Within PBE+D3(BJ), WMoSe4 (space group P-6m2) is found to have a lowest zone-center optical phonon frequency (negative if imaginary) of 28.47 cm^-1.
rock-salt ScN (space group Fm-3m) (+2.4% biaxial strain in the (001) plane) was studied in revPBE, where its lowest zone-center optical phonon frequency (negative if imaginary) equals 191.5 cm^-1.
Within PBE+D3(BJ), Ti2Pt3S2Se8 (space group P-3m1, No. 164) (at the lattice parameters of Zr2Pt3S2Se8) (remark: doubtful) is found to have a DOS near EF (about ±0.4 eV) of 0.342 states/eV per atom.
Within DFT-LDA, rubidium telluride (space group P63/mmc, No. 194) (under 3 GPa) is found to have a lowest zone-center optical phonon frequency (negative if imaginary) of 53.14 cm^-1.
Within GGA-PBE, a sheet of InI (+1% uniaxial strain in its plane, at right angles to a shortest lattice vector) is found to have an E_vac − E_VBM of 4.87 eV.
Within WC, SiGe (space group P3m1, No. 156) is found to have a calculated minimum direct band gap of 0.386 eV.
Zn2PI (space group P3m1) was studied in GGA-PBEsol (remark: without LO-TO splitting), where its highest phonon wavenumber at q = 0 (without LO–TO splitting) equals 352 cm^-1.
Cd2Hg3ZnTe6 (space group P3m1) (P3m1 order with 10% unlike pairs) was studied in rSCAN (remark: doubtful: it includes the strain energy of another functional's geometry), where its ΔE relative to the P3m1 ordered structure (20% unlike pairs) equals 0.391 meV atom⁻¹.
Within GGA-PBE, In3AsSb2 (space group Imm2, No. 44) (under 2 GPa) is found to have a calculated band gap of 0.00 eV.
VNiSi (space group F-43m, No. 216) (applied [001]–[110] shear of +3.38%) was studied in GGA-PBEsol, where its magnetization M equals 0.29 Bohr magnetons per atom.
LuTaO4 (space group Imm2) was studied in r2SCAN meta-GGA, where its density equals 8.978 g/cm^3, its mean NN distance equals 1.993 angstrom, its unit-cell parameter a equals 6.914 angstrom, its b-axis length equals 6.936 angstrom and its cell length c equals 12.96 angstrom. Measurements on LuTaO4 (phase not stated) find a density of 9.75 g/cm³.
B1 silver fluoride (uniaxial ε_[001] = +2.4%, ε⊥ = 0) was studied in optB88-vdW (remark: doubtful), where its DOS near EF (about ±0.2 eV) equals 0.127 states/eV per atom.
Within GGA-PBEsol, Al8P5As3 (space group Pm, No. 6) (remark: doubtful) is found to have an electron effective mass m* of 0.31 m_e.
Within GGA-PBEsol, AuCu3-type ScIn3 (space group Pm-3m, No. 221) (remark: without LO-TO splitting) is found to have a highest phonon wavenumber at q = 0 (without LO–TO splitting) of 190 cm^-1.
NaInS2 (space group R-3m, No. 166) was studied in MACE-MPA-0 (machine-learned potential), where its formation energy from the elements equals -0.88 eV per atom.
RbSbP2 (space group Fd-3m, No. 227) (at the lattice parameters of CsSbP2) was studied in GGA-PBE, where its mean NN distance equals 3.059 angstrom and its average of the 20 shortest interatomic distances from the Rb site equals 4.852 angstrom.
yttrium phosphide (space group Fm-3m, No. 225) was studied in GGA-PBEsol, where its isotropic Poisson ratio (VRH) equals 0.224, its vL (polycrystal) equals 6.206 km s⁻¹, its S-wave velocity of the polycrystalline material equals 3.700 km s⁻¹ and its Debye temperature from elastic constants equals 435.3 K.
SrCuOS (space group Pm, No. 6) was studied in r2SCAN meta-GGA, where its DOS near EF (about ±0.2 eV) equals 0.321 states/eV per atom.
ScNb3 (space group P2/m, No. 10) (uniaxial ε_[100] = -3%, ε⊥ = 0) was studied in GGA-PBE (remark: doubtful), where its E(ε) − E(0) equals 8.282 meV atom⁻¹.
titanium (space group P6/mmm, No. 191) was studied in GFN1-xTB (tight binding), where its shear modulus (VRH average) equals 41.65 GPa, its Young's modulus (Voigt–Reuss–Hill average) equals 114.0 GPa, its C11 equals 239.4 GPa, its C12 equals 132.6 GPa, its C13 equals 80.05 GPa and its C33 equals 244.4 GPa. In experiments on Ti (P6/mmm), the shear modulus is 60 GPa (polycrystal, resonant ultrasound), the Young's modulus is 152 GPa (polycrystal, resonant ultrasound), the C11 is 178.9 GPa (300 K, measured polycrystal stiffness), the C12 is 90.2 GPa (300 K, measured polycrystal stiffness), the C13 is 60.8 GPa (300 K, measured polycrystal stiffness) and the C33 is 228.4 GPa (300 K, measured polycrystal stiffness).
WC-type niobium nitride (-0.8% biaxial strain parallel to (10-10)) was studied in WC, where its calculated band gap equals 0.00 eV. Experiment gives unstrained NbN (Fm-3m) a band gap of 0 eV (a metal, no gap).
Al4Se3S (space group P3m1, No. 156) was studied in r2SCAN+D4, where its formation energy from the elements equals -0.87 eV per atom.
Within WC, HfAsI (space group P3m1, No. 156) is found to have a calculated minimum direct band gap of 1.694 eV.
CuAu-ordered copper indium telluride (space group P-4m2, No. 115) (under 2 GPa) was studied in GGA-PBEsol, where its unit-cell parameter a equals 4.331 angstrom, its cell length c equals 6.098 angstrom, its density equals 6.294 g/cm^3, its mean NN distance equals 2.591 angstrom and its average of the 4 shortest interatomic distances from the Te site equals 2.654 angstrom. Experiment gives CuInTe2 (chalcopyrite, I-42d) at ambient pressure a density of 6.1 g/cm³.
Within MACE-MPA-0 (machine-learned potential), Ca2Mg4AsBi3 (space group Cm) (-1.2% uniaxial strain along [001]) is found to have an E(ε) − E(0) of 0.689 meV atom⁻¹ and a σ_uniaxial (tensile > 0) of -0.640 GPa.
Within MACE-MPA-0 (machine-learned potential), Hf4ZrC4N (space group R3m, No. 160) is found to have a lowest zone-center optical phonon frequency (negative if imaginary) of 78.36 cm^-1.
Pt2Bi (space group P4/nmm, No. 129) (-1% biaxial strain parallel to (100)) was studied in GGA-PBE, where its atomic volume equals 20.0 Å³/atom.
ferroelectric lithium niobate (+2% [11-20] uniaxial strain) was studied in GGA-PBEsol, where its unit-cell parameter a equals 5.143 angstrom, its cell length c equals 13.75 angstrom, its density equals 4.621 g/cm^3, its mean NN distance equals 1.919 angstrom, its minimum first-shell coordination distance d_min of Nb equals 1.876 angstrom and its first-shell Nb bond distance (max.) equals 2.137 angstrom. In experiments on unstrained LiNbO3 (R3c), a = 5.148, c = 13.863 Å (297 K) and the density is 4.63 g/cm³ (single crystal).
strontium zirconate (space group P4/mbm, No. 127) was studied in GGA-PBEsol, where its K0 equals 155 GPa. As measured, SrZrO3 (Pnma) has a bulk modulus of 157 GPa (powder, quoted from McKnight et al. and Knight and Bull).
Within DFT-LDA, TaPtS4 (space group P2/m, No. 10) (under 2 GPa) is found to have a DOS near EF (about ±0.2 eV) of 0.558 states/eV per atom.
willemite-II silicon nitride (space group I-43d, No. 220) (+3% biaxial strain parallel to (001)) was studied in GGA-PBE, where its E(ε) − E(0) equals 19.94 meV atom⁻¹ and its avg. in-plane stress (+ = tension) equals 11.05 GPa.
magnesium zirconate (space group P4mm, No. 99) was studied in DFT-LDA, where its density equals 4.025 g/cm^3 and its cell length c equals 4.383 angstrom.